| compound | symmetry | case | method | remark | result | measured |
|---|---|---|---|---|---|---|
| CoSi | Immm, No. 71 | - | GFN1-xTB (tight binding) | without LO-TO splitting | highest Γ-point phonon frequency 478 cm^-1 | CoSi (B20 cubic, P213): highest zone-centre phonon = 423.4 cm⁻¹ (single crystal, 40 K, inelastic neutron scattering) |
| Ba2CrSbO6 | Fm-3m, No. 225 | - | PET-OMat-S (machine-learned potential) | without LO-TO splitting | highest Γ-point phonon frequency 710 cm^-1 | - |
| YAlO3 | Pnma, No. 62 | at p = 3 GPa | r²SCAN | - | average volume per atom 10.0 Å³ per atom | YAlO3 (P63/mmc) at ambient pressure: volume = 12.34 Å³/atom (diffraction) |
| ZnCdOS | Cc, No. 9 | - | SG4 | - | hole effective mass m_h* harmonically averaged over directions 0.240 m_0; maximum phonon frequency at Γ (simulation cell) 473.9 cm^-1 | - |
| Ba2SrSO6 | Fm-3m, No. 225 | - | SCAN+rVV10 | - | formation enthalpy -2.53 eV/atom | - |
| Li4Cl3Br | Pm-3m | -1.2% biaxial strain in the (001) plane | HSE06 | - | average volume per atom 17.5 Å³ per atom | - |
| B2PSb | R3m, No. 160 | (0001) plane strained biaxially by +4.5% | PBEsol | - | average volume per atom 15.8 Å³ per atom | - |
| Ca2CoO3 | Immm, No. 71 | - | CHGNet 0.3.0 (machine-learned potential) | - | bulk modulus B 82 GPa | - |
| Hf4Al | I4/m, No. 87 | - | PBEsol | - | formation enthalpy -0.14 eV/atom | - |
| LaCoNiP2 | I-4m2, No. 119 | - | HSE06 | - | computed bandgap 0.00 eV | - |
| cubic antiperovskite Mn3InN | - | - | PBEsol | without LO-TO splitting | highest Γ-point phonon frequency 508 cm^-1 | - |
| Al2CTe | I-42d, No. 122 | - | WC | - | computed minimum direct band gap 0.630 eV | - |
| Ga3AlP2N2 | Cmm2, No. 35 | - | PBEsol | - | bulk modulus B 119 GPa | - |
| Y2GeMoO8 | I-4, No. 82 | - | PBEsol | - | mean electronic dielectric constant ε_∞ 4.830; orientationally averaged refractive index in the long-wavelength limit 2.198; signed birefringence (n_ε − n_ω) -0.088 | - |
| Li4SrSb2 | R-3m, No. 166 | - | HSE06 | - | computed bandgap 1.14 eV | - |
| TaRh5 | P-62m, No. 189 | - | N12 | - | formation enthalpy -0.35 eV/atom | - |
| AlB2-type HfB2 | P6/mmm, No. 191 | - | TPSS | - | DOS within ~0.2 eV of E_F 0.093 states/eV per atom | - |
| Zr4B2SnGe | P-6m2, No. 187 | - | PET-MAD-S 1.6 (machine-learned potential) | - | wavenumber of the lowest-lying optical phonon at the Brillouin zone centre (negative if imaginary) 61.91 cm^-1 | - |
| YSi2TaO8 | I-4m2, No. 119 | - | r²SCAN | without LO-TO splitting | highest Γ-point phonon frequency 1070 cm^-1 | - |
| Mg2LaBiO6 | R-3, No. 148 | - | r²SCAN+rVV10 | - | hole effective mass m_h* harmonically averaged over directions 1.866 m_0 | - |
| Sc2AgIn | P4/mmm, No. 123 | at p = 1 GPa | HSE06 | - | average volume per atom 21.1 Å³ per atom | - |
| NiPtCu8 | P4/m, No. 83 | (001) plane strained biaxially by +1.6% | HSE06 | - | average volume per atom 12.3 Å³ per atom | - |
| YCo2P2 | I4/mmm | -1.6% biaxial strain in the (100) plane | r²SCAN | - | DOS within ~0.2 eV of E_F 0.312 states/eV per atom; spin polarization near E_F 4.13 %; maximum spin magnetic moment on a single atom 0.841 Bohr magnetons; strain energy per atom 7.681 meV/atom; ⟨σ_∥⟩ (tension positive) -5.773 GPa | - |
| Mg2Au4Se5S3 | P1 | - | HSE06 | - | computed bandgap 0.98 eV | - |
| TaMo8 | I4/mmm, No. 139 | - | HSE06 | without LO-TO splitting | highest Γ-point phonon frequency 296 cm^-1 | - |
| BaRhIrSn2 | I-4m2, No. 119 | - | HSE06 | - | computed bandgap 0.00 eV | - |
| RuAl3 | P4/nmm, No. 129 | - | PBEsol | - | average volume per atom 14.3 Å³ per atom | - |
| CsHO | Cmc2_1, No. 36 | - | HSE06+BSE | - | index of refraction at 589 nm (excitons included) 1.808 | - |
| AlB2-type CrB2 | P6/mmm | +2.25% biaxial strain in the (11-20) plane | SOGGA | - | average volume per atom 7.5 Å³ per atom | unstrained CrB2 (P6/mmm): volume = 7.82 Å³/atom (diffraction) |
| Ta2Se | P4/nmm, No. 129 | - | r²SCAN+D3(BJ) | without LO-TO splitting | highest Γ-point phonon frequency 220 cm^-1 | - |
| Mg2ZnC3N6 | C2/m, No. 12 | - | r²SCAN | - | wavenumber of the lowest-lying optical phonon at the Brillouin zone centre (negative if imaginary) 134.8 cm^-1; mean electronic dielectric constant ε_∞ 3.601; orientationally averaged refractive index in the long-wavelength limit 1.898 | - |
| L11 PtCu | R-3m, No. 166 | - | PET-OMAD-S (machine-learned potential) | - | wavenumber of the lowest-lying optical phonon at the Brillouin zone centre (negative if imaginary) 109.7 cm^-1 | - |